When half-Heusler TaRhSn is calculated with r²SCAN, the lattice constant a is 6.161 Å, the density is 11.43 g/cm³ and the mean distance to the nearest neighbour is 2.668 Å.
We ran GGA-PBEsol on monoclinic SnGeSTe in Pm, no. 6 and found that its lattice constant a is 4.556 Å, its lattice constant b is 4.065 Å, its lattice constant c is 5.847 Å, its density is 5.388 g/cm³, its mean distance to the nearest neighbour is 2.674 Å and its β of the conventional cell is 92.77 °.
We ran r2SCAN+D3(BJ) on beta-GaSe in P63/mmc, no. 194 (-1.5% uniaxial deformation along [1-100]) and found that its lattice constant a is 3.715 Å, its lattice constant c is 16.16 Å, its density is 5.064 g/cm³, its mean distance to the nearest neighbour is 2.436 Å, its shortest distance from Se to its first shell of neighbours is 2.443 Å and its longest distance from Se to its first shell of neighbours is 2.453 Å. Experimentally, unstrained GaSe (P63/mmc) has a = 3.749, c = 15.907 Å. Experimentally, unstrained GaSe (hexagonal, P63/mmc) has a density of 5.03 g/cm³.
When monoclinic SrLaO4 in Cm, no. 8 is calculated with r²SCAN, the lattice constant a is 6.994 Å, the lattice constant b is 4.094 Å, the lattice constant c is 6.813 Å, the density is 4.982 g/cm³, the mean distance to the nearest neighbour is 2.019 Å and the β of the conventional cell is 96.84 °.
We ran r2SCAN+D3(BJ) on monoclinic Sb2AsS2 in C2/m, no. 12 (at a pressure of 1 GPa) and found that its lattice constant a is 10.73 Å, its lattice constant b is 3.935 Å, its lattice constant c is 12.34 Å, its density is 5.354 g/cm³, its mean distance to the nearest neighbour is 2.459 Å and its shortest distance from S to its first shell of neighbours is 2.436 Å. As measured, Sb2AsS2 (pääkkönenite, C2/m) at ambient pressure has a density of 5.21 g/cm³ (X-ray density).
We ran r²SCAN on AlGaTe5 in I-4 and found that its lattice constant a is 8.173 Å, its lattice constant c is 6.917 Å, its density is 5.281 g/cm³ and its mean distance to the nearest neighbour is 2.706 Å.
When rhombohedral CdHg3Se3Te in R3m, no. 160 is calculated with r²SCAN, the lattice constant a is 8.863 Å, the lattice constant c is 10.88 Å, the density is 7.261 g/cm³, the mean distance to the nearest neighbour is 2.688 Å and the mean distance from Se to its 4 nearest neighbours is 2.689 Å.
We ran r²SCAN on orthorhombic AlBP2 in Pmn21, no. 31 and found that its lattice constant a is 3.474 Å, its lattice constant b is 6.324 Å, its lattice constant c is 5.739 Å, its density is 2.627 g/cm³ and its mean distance to the nearest neighbour is 2.077 Å.
When rhombohedral SnP in R3m, no. 160 is calculated with r2SCAN+D3(BJ), the lattice constant a is 3.918 Å, the lattice constant c is 23.93 Å, the density is 4.687 g/cm³, the mean distance to the nearest neighbour is 2.532 Å and the mean distance from Sn to its 4 nearest neighbours is 2.613 Å. Experiment gives SnP (hexagonal) a density of 4.98 g/cm³ (298 K).
We ran r²SCAN on Al5P2As2Bi in R3m (-1% biaxial strain in the (0001) plane) and found that its lattice constant a is 4.001 Å, its lattice constant c is 50.08 Å, its density is 3.987 g/cm³, its mean distance to the nearest neighbour is 2.429 Å, its shortest distance from Al to its first shell of neighbours is 2.363 Å and its longest distance from Al to its first shell of neighbours is 2.716 Å.
We ran r²SCAN on orthorhombic HfTaNi4Si4 in Cmmm, no. 65 (at a pressure of 15 GPa) and found that its lattice constant a is 5.023 Å, its lattice constant b is 9.648 Å, its lattice constant c is 5.019 Å, its density is 9.646 g/cm³, its mean distance to the nearest neighbour is 2.306 Å and its shortest distance from Ta to its first shell of neighbours is 2.748 Å.
When AgInS2 in Pmn21 is calculated with r²SCAN, the lattice constant a is 4.139 Å, the lattice constant b is 8.314 Å, the lattice constant c is 5.802 Å, the density is 4.770 g/cm³, the mean distance to the nearest neighbour is 2.450 Å and the mean distance from S to its 4 nearest neighbours is 2.534 Å. Measurements on AgInS2 (chalcopyrite, I-42d) find a density of 5 g/cm³ (low-temperature form).
We ran r2SCAN+D3(BJ) on Bi3S3O2 in I4/mmm and found that its lattice constant a is 3.933 Å, its lattice constant c is 42.43 Å, its density is 7.642 g/cm³, its mean distance to the nearest neighbour is 2.401 Å, its shortest distance from O to its first shell of neighbours is 2.335 Å and its longest distance from O to its first shell of neighbours is 2.336 Å. In experiments on it, a = 3.967, c = 41.285 Å (diffraction).
When half-Heusler TiIrAs is calculated with HSE06, the lattice constant a is 5.877 Å, the density is 10.31 g/cm³, the mean distance to the nearest neighbour is 2.545 Å, the shortest distance from Ir to its first shell of neighbours is 2.545 Å and the longest distance from Ir to its first shell of neighbours is 2.545 Å.
We ran r²SCAN on MoV in Pm-3m and found that its lattice constant a is 3.057 Å, its density is 8.538 g/cm³ and its mean distance to the nearest neighbour is 2.647 Å.
When orthorhombic Al3P2As in Imm2, no. 44 (at a pressure of 1 GPa) is calculated with r²SCAN, the lattice constant a is 3.902 Å, the lattice constant b is 11.71 Å, the lattice constant c is 5.517 Å, the density is 2.871 g/cm³, the mean distance to the nearest neighbour is 2.373 Å and the shortest distance from Al to its first shell of neighbours is 2.362 Å.
When orthorhombic Sc2Ag2AlGa in Amm2, no. 38 is calculated with r²SCAN, the lattice constant a is 3.194 Å, the lattice constant b is 4.490 Å, the lattice constant c is 7.768 Å, the density is 5.997 g/cm³, the mean distance to the nearest neighbour is 2.738 Å and the mean distance from Ga to its 3 nearest neighbours is 2.591 Å.
When cubic HfRu2Ge in Fm-3m, no. 225 is calculated with r²SCAN, the lattice constant a is 6.215 Å, the density is 12.54 g/cm³ and the mean distance to the nearest neighbour is 2.691 Å.
When orthorhombic HfGe2 in Cmcm, no. 63 (biaxially strained by -1.5% in the (010) plane) is calculated with r²SCAN, the lattice constant a is 3.727 Å, the lattice constant b is 15.23 Å, the lattice constant c is 3.698 Å, the density is 10.24 g/cm³, the mean distance to the nearest neighbour is 2.639 Å and the shortest distance from Ge to its first shell of neighbours is 2.564 Å. In the lab, HfGe2 (Cmcm) shows a = 3.815, b = 15.004, c = 3.78 Å (diffraction, on the paper's own axes).
When MgCdZn2S4 in Cm (+2.4% biaxial strain in the (001) plane) is calculated with r²SCAN, the lattice constant a is 13.37 Å, the lattice constant b is 4.022 Å, the lattice constant c is 6.718 Å, the density is 3.713 g/cm³, the mean distance to the nearest neighbour is 2.389 Å and the shortest distance from Cd to its first shell of neighbours is 2.532 Å.
When tetragonal AgHg2InS4 in I-42m, no. 121 (+1% uniaxial deformation along [001]) is calculated with r²SCAN, the lattice constant a is 5.885 Å, the lattice constant c is 11.71 Å, the density is 6.158 g/cm³, the mean distance to the nearest neighbour is 2.515 Å, the shortest distance from In to its first shell of neighbours is 2.485 Å and the longest distance from In to its first shell of neighbours is 2.485 Å.
We ran r²SCAN on monoclinic In5Si in P2/m, no. 10 and found that its lattice constant a is 5.154 Å, its lattice constant b is 3.556 Å, its lattice constant c is 8.530 Å, its density is 6.711 g/cm³, its mean distance to the nearest neighbour is 3.031 Å and its mean distance from Si to its 8 nearest neighbours is 2.996 Å.
When wurtzite MgTe in P63mc is calculated with r²SCAN, the lattice constant a is 4.573 Å, the lattice constant c is 7.451 Å, the density is 3.738 g/cm³, the mean distance to the nearest neighbour is 2.797 Å and the mean distance from Te to its 4 nearest neighbours is 2.798 Å. When MgTe (P63mc) is measured, a = 4.54, c = 7.395 Å and the density is 3.86 g/cm³ (wurtzite, calculated (X-ray) density).
When rhombohedral F in R-3m, no. 166 (at a pressure of 3 GPa) is calculated with r2SCAN+D3(BJ) (remark: doubtful), the lattice constant a is 2.837 Å, the lattice constant c is 10.11 Å, the density is 2.687 g/cm³, the mean distance to the nearest neighbour is 1.398 Å, the shortest distance from F to its first shell of neighbours is 1.398 Å and the longest distance from F to its first shell of neighbours is 1.398 Å. As measured, F2 (solid) at ambient pressure has a density of 1.9 g/cm³.
We ran r²SCAN on YInO3 in P63cm and found that its lattice constant a is 6.288 Å, its lattice constant c is 12.27 Å, its density is 5.968 g/cm³, its mean distance to the nearest neighbour is 2.143 Å and its mean distance from In to its 5 nearest neighbours is 2.115 Å. Experimentally, it has a = 6.273, c = 12.256 Å (powder X-ray diffraction).
We ran rVV10 on Hg2Ga2S3Te in P3m1 (at 1 GPa) and found that its lattice constant a is 4.080 Å, its lattice constant c is 14.72 Å, its density is 5.984 g/cm³, its mean distance to the nearest neighbour is 2.557 Å and its mean distance from the Hg site to its 4 nearest neighbours is 2.547 Å.
We ran HSE06+D3 on AuBr3 in P-1 (at 1.5 GPa) and found that its lattice constant a is 6.260 Å, its lattice constant b is 6.277 Å, its lattice constant c is 6.614 Å, its density is 6.227 g/cm³, its mean distance to the nearest neighbour is 2.418 Å and its shortest distance from Au to its first shell of neighbours is 2.401 Å.
When monoclinic AlBiSe in P21/m, no. 11 (-2.4% uniaxial deformation along [010]) is calculated with r2SCAN+D3(BJ), the lattice constant a is 6.308 Å, the lattice constant b is 3.884 Å, the lattice constant c is 7.538 Å, the density is 5.898 g/cm³, the mean distance to the nearest neighbour is 2.544 Å and the shortest distance from Se to its first shell of neighbours is 2.456 Å.
When monoclinic GaAl3PSb3 in Cm, no. 8 is calculated with r²SCAN, the lattice constant a is 14.04 Å, the lattice constant b is 4.235 Å, the lattice constant c is 7.344 Å, the density is 4.226 g/cm³, the mean distance to the nearest neighbour is 2.524 Å and the β of the conventional cell is 100.1 °.
We ran r²SCAN on orthorhombic Zr3NiO in Cmcm, no. 63 and found that its lattice constant a is 3.336 Å, its lattice constant b is 10.95 Å, its lattice constant c is 8.785 Å, its density is 7.214 g/cm³, its mean distance to the nearest neighbour is 2.366 Å and its shortest distance from Ni to its first shell of neighbours is 2.649 Å.
We ran r²SCAN on monoclinic CuPb2As3 in Cc, no. 9 (biaxially strained by +3% in the (010) plane) and found that its lattice constant a is 7.638 Å, its lattice constant b is 12.50 Å, its lattice constant c is 7.611 Å, its density is 6.839 g/cm³, its mean distance to the nearest neighbour is 2.520 Å and its shortest distance from As to its first shell of neighbours is 2.386 Å.
We ran r²SCAN on rhombohedral Mg2Hg3Se3Te2 in R3m, no. 160 (biaxially strained by -1.5% in the (0001) plane) and found that its lattice constant a is 4.379 Å, its lattice constant c is 54.56 Å, its density is 6.282 g/cm³, its mean distance to the nearest neighbour is 2.658 Å, its shortest distance from Se to its first shell of neighbours is 2.567 Å and its longest distance from Se to its first shell of neighbours is 2.688 Å.